1. Al2 As1 Ga1 P2 (Imm2, orthorhombic), (010) surface plane, 17.6 Å thick film: DFT (PBE) valence band maximum below the vacuum level 5.32 eV
2. Ga1 In1 Sb2 (P3m1, trigonal), (11-20) surface plane, 8.9 Å thick film: hybrid DFT (HSE06) valence band maximum below the vacuum level 5.15 eV
3. Hf1 S1 Se1 (Cm, monoclinic), freestanding sheet, 2 monolayers: DFT (LDA) valence band maximum below the vacuum level 5.89 eV
4. cubic InP (F-43m, cubic), (110) surface plane, 14.5 Å thick film: DFT (PBEsol) valence band maximum below the vacuum level 5.18 eV [experiment: ionisation energy 5.69 eV ((110) face, photothreshold)]
5. ferroelectric LiTaO$_{3}$, (11-20) surface plane, 5.1 Å thick film: DFT (PBE) valence band maximum below the vacuum level 6.30 eV
6. GaAl3S6 (Cm), (010) surface, 7.2 Å film: DFT (PBEsol) valence band maximum below the vacuum level 5.87 eV
7. Mg1 O3 Si1 (C2/m, monoclinic), (100) surface plane, 18.5 Å thick film: DFT (PBEsol) valence band maximum below the vacuum level 7.75 eV
8. TiSi3C4 (P3m1), (11-20) surface, 7.8 Å film: hybrid DFT (HSE06) valence band maximum below the vacuum level 5.13 eV
9. S2 Se4 Sn3 (C2/m, monoclinic), freestanding sheet, 1-layer: PBE+D3(BJ) valence band maximum below the vacuum level 5.98 eV
10. C3 Ga3 Sc1 (P-6m2, hexagonal), (11-20) surface plane, 6.9 Å thick film: DFT (PBEsol) valence band maximum below the vacuum level 3.81 eV
11. Ga2 P1 Sb1 (R3m, rhombohedral), (11-20) surface plane, 4.1 Å thick film: DFT (PBE) valence band maximum below the vacuum level 5.19 eV
12. monoclinic Ga$_{2}$S$_{3}$ (Cc, monoclinic), (010) surface plane, 12.8 Å thick film: DFT (PBE) valence band maximum below the vacuum level 5.68 eV
13. c-BN, (110) surface plane, 6.4 Å thick film: revTPSS valence band maximum below the vacuum level 6.56 eV
14. CsGaS$_{2}$-mC16, (001) surface plane, 11.0 Å thick film: DFT (PBEsol) valence band maximum below the vacuum level 4.97 eV
15. AlGaTeSe, sheet: HSEsol (remark: doubtful) valence band maximum below the vacuum level 5.87 eV
16. Hf1 O4 Ti1 (P2$_{1}$, monoclinic), (001) surface plane, 10.1 Å thick film: DFT (LDA) valence band maximum below the vacuum level 4.84 eV
17. Cu2 O1 (Pn-3m, cubic), (111) surface plane, 4.9 Å thick film: hybrid DFT (HSE06) valence band maximum below the vacuum level 5.98 eV [experiment: ionisation energy 5.62 eV (cuprite, simple cubic, (111) face, 300 K, photoemission with 6 eV laser light)]
18. 2H-Ge, (11-20) surface plane, slab thickness 12.0 Å, H-passivated: DFT (LDA) valence band maximum below the vacuum level 4.40 eV
19. Al1 Cl1 O1 (Pmmn, orthorhombic), freestanding sheet, 2 monolayers: optB86b-vdW valence band maximum below the vacuum level 7.95 eV
20. HfPt2S6, sheet: DFT (PBE) valence band maximum below the vacuum level 6.21 eV
21. Al3 Ga2 Sb5 (Cm, monoclinic), (11-20) surface plane, 8.7 Å thick film: DFT (r2SCAN) valence band maximum below the vacuum level 4.96 eV
22. BSb (F-43m), (110) surface, 3.7 Å film: r²SCAN+D3(BJ) valence band maximum below the vacuum level 4.97 eV
23. Al2 As1 Bi1 (R3m, rhombohedral), (11-20) surface plane, 8.5 Å thick film: DFT (PBEsol) valence band maximum below the vacuum level 4.74 eV
24. InAlN2 (I-42d), (110) surface, 6.6 Å film: BLYP valence band maximum below the vacuum level 4.99 eV